First-principles data

Compound & Symmetry & System & Method & Theoretical E$_{gap}$ [eV] & measured \\
\hline
Ge$_{2}$STe & R3m & (11$\bar{2}$0) surface plane, 6.0 Å thick & HSE06@PBE & 1.02 & - \\
demicheleite-(Cl) (BiSCl) & Pnma & - & HSE & 2.52 & band gap = 1.89 eV (SbSI type) \\
MoWS$_{4}$ & Cm & ultrathin sheet, 2-layer & DFT-LDA & 1.19 & MoWS4 (alloy, P63/mmc): optical gap = 1.87 eV (1 layer, reflectance contrast at room temperature) \\
GaInSSe & R3m & ultrathin sheet, 3-layer & PBE+D3 & 0.76 & - \\
ZnCdTe$_{2}$ & P3m1 & - & GLLB-SC & 1.47 & - \\
GaIn$_{4}$As$_{4}$Sb & R3m & (11$\bar{2}$0) surface plane, 8.6 Å thick & LAK & 1.32 & - \\
Ga$_{2}$S$_{2}$Se & Cc & - & GW (G0W0@PBEsol) & 2.14 & - \\
SiGe$_{3}$O$_{8}$ & C2 & - & revPBE & 3.97 & - \\
AsP$_{2}$N$_{5}$ & Cm & - & HSE06@PBE & 3.92 & - \\
AlGa$_{2}$InO$_{6}$ & R3 & - & GW (G0W0@PBE) & 4.46 & - \\
BiSb$_{3}$Se$_{3}$STe$_{2}$ & - & ultrathin sheet & HSEsol & 1.22 & - \\
antimonselite (antimony(III) selenide) & - & ultrathin sheet, 1L & HSE06@PBE & 1.38 & bulk Sb2Se3 (Pnma): band gap = 1.2 eV (300 K) \\
Hf3S4Se2 & Cm & - & PBE0@PBE & 2.10 & - \\
ilmenite-type sodium niobium oxide & - & - & HSE06+D3(BJ) & 5.61 & NaNbO3 (Pbcm): band gap = 3.26 eV \\
Ca4Zr4S7O5 & P1 & - & GGA-PBEsol & 1.99 & - \\
ZnMgO$_{2}$ & R3m & (11$\bar{2}$0) surface plane, 6.5 Å thick & PBE+D3(BJ) & 2.06 & ZnMgO2 (alloy, P63mc): band gap = 4.5 eV (film) \\
PbSiAs$_{2}$ & R3m & ultrathin sheet, 1L & PBE+D3(BJ) & 0.23 & - \\
Ag$_{2}$La & Fd$\bar{3}$m & - & GGA-PBEsol & 0.00 & - \\
GaAs (gallium(III) arsenide) & - & (110) surface plane, 6.0 Å thick & HSE & 0.79 & bulk GaAs (F-43m): band gap = 1.42 eV (300 K, bulk) \\
wurtzite magnesium selenide & P6$_{3}$mc & (11$\bar{2}$0) surface plane, 4.2 Å thick & HSE06@PBE & 4.04 & bulk MgSe (zincblende, F-43m): band gap = 4.0 eV \\
K$_{2}$Se$_{3}$ (dipotassium triselenide) & Cmc2$_{1}$ & (110) surface plane, 6.0 Å thick & GGA-PBE & 1.43 & - \\
CaFCl & P6$_{3}$/mmc & (11$\bar{2}$0) surface plane, 7.8 Å thick & HSE06@PBE & 6.85 & - \\
LiGaO$_{2}$ (lithium gallium oxide) & P4$_{1}$2$_{1}$2 & (001) surface plane, 4.8 Å thick & HSE06@PBE & 4.24 & bulk LiGaO2 (orthorhombic, Pna21): band gap = 5.6 eV \\
Al$_{4}$InP$_{5}$ & R3m & (11$\bar{2}$0) surface plane, 7.8 Å thick & HSE03 & 1.87 & - \\
Zr$_{2}$N & P4$_{2}$/mnm & - & PW91 & 0.00 & - \\
Cd$_{3}$ZnTe$_{2}$Se$_{2}$ & Cmm2 & - & HSE & 1.58 & - \\
AuLi$_{2}$Mg$_{3}$ & P$\bar{3}$m1 & (10$\bar{1}$0) surface plane, 8.0 Å thick & GGA-PBEsol & 0.00 & - \\
GaInPSb & R3m & (11$\bar{2}$0) surface plane, 8.4 Å thick & PBE+D3(BJ) & 0.87 & - \\
ZnGeN$_{2}$ (zinc germanium dinitride) & P3m1 & (11$\bar{2}$0) surface plane, 6.4 Å thick & GGA-PBEsol & 0.52 & bulk ZnGeN2 (Pna21): band gap = 3.4 eV (photoluminescence) \\
Sc2PtZn & - & (110) film, about 9 Å thick, with Lu for the outermost Sc & GGA-PBEsol & 0.00 & - \\
Cd$_{4}$RbAs$_{3}$ & P4/mmm & - & LAK & 0.62 & - \\
BiSrO$_{2}$I & Cmcm & (100) surface plane, 8.8 Å thick & HSEsol & 1.90 & - \\